CoTi2WN5 (P1) by r2SCAN meta-GGA → formation energy -0.93 eV/atom
CsBiTe2 (R-3m) by r2SCAN+rVV10 → formation energy -0.74 eV/atom
FeSn2Sb (I41/acd) by r2SCAN meta-GGA → formation energy 0.17 eV/atom
InHfSbS5 (P3m1) by r2SCAN+rVV10 → formation energy -0.92 eV/atom
FeS2 (I-42d) by r2SCAN+rVV10 → formation energy -0.17 eV/atom [lab value: FeS2 (Pa-3): formation enthalpy = -177.5 kJ/mol (298 K)]
BeScON (P3m1) by r2SCAN meta-GGA → formation energy -2.38 eV/atom
Y2Mn3P4 (P21/m) by r2SCAN+rVV10 → formation energy -1.09 eV/atom
Ta2MoFe6 (P63/mmc) by r2SCAN meta-GGA → formation energy -0.03 eV/atom
copper(I) fluoride (Cmcm) by r2SCAN meta-GGA → formation energy -1.14 eV/atom
Cs2MnGaO4(OH)4 (I-4) by r2SCAN+rVV10 → formation energy -1.50 eV/atom
bismuth disulfide (P21/c) by r2SCAN+rVV10 → formation energy -0.32 eV/atom
Mg3Au2Al5 (C2) by r2SCAN meta-GGA → formation energy -0.30 eV/atom
TiIn2Ge (Pmmn) by r2SCAN meta-GGA → formation energy -0.28 eV/atom
Co5AlSi2 (P4/mmm) by DFT (PBEsol) → formation energy -0.46 eV/atom
MoGa2Si (C2/c) by r2SCAN meta-GGA → formation energy -0.16 eV/atom
Rb3Na2SiP3 (P21/c) by LAK → formation energy -0.53 eV/atom
K8MnGa4Al3O16(OH)4 (P1) by r2SCAN meta-GGA → formation energy -2.04 eV/atom
CaGe2Bi2 (P21/m) by r2SCAN meta-GGA → formation energy -0.33 eV/atom
V7Tc7Ni3Al4B14 (Amm2) by r2SCAN meta-GGA → formation energy -0.66 eV/atom
Cu2TiO4 (P21/c) by r2SCAN meta-GGA → formation energy -1.78 eV/atom
Al4O5 (P-1) by r2SCAN meta-GGA → formation energy -3.00 eV/atom
Cu2Sc3S3 (I4/mmm) by r2SCAN meta-GGA → formation energy -1.43 eV/atom
Ti3O5 (C2) by r2SCAN+U → formation energy -3.21 eV/atom [lab value: Ti3O5 (C2/m): formation enthalpy = -3.186 eV/atom (298 K, Kubaschewski thermochemical tables)]
Co2PdPt (P-6m2) by r2SCAN meta-GGA → formation energy 0.03 eV/atom
Ca2PdGa7 (P-4m2) by r2SCAN meta-GGA → formation energy -0.52 eV/atom
Co2Ni4B (P21/c) by r2SCAN meta-GGA → formation energy -0.11 eV/atom
Sn3S5 (P21/m) by r2SCAN+rVV10 → formation energy -0.51 eV/atom
YScF6 (P21/m) by r2SCAN meta-GGA → formation energy -4.33 eV/atom
ZrTa5C2 (P21/m) by r2SCAN meta-GGA → formation energy -0.49 eV/atom
Y2Cu2MgS5 (I4/mmm) by r2SCAN+rVV10 → formation energy -1.53 eV/atom
Na5Nd3Bi2O10 (P-1) by r2SCAN+rVV10 → formation energy -2.36 eV/atom
CsRb3Cr3VCl12 (R-3) by r2SCAN+rVV10 → formation energy -1.89 eV/atom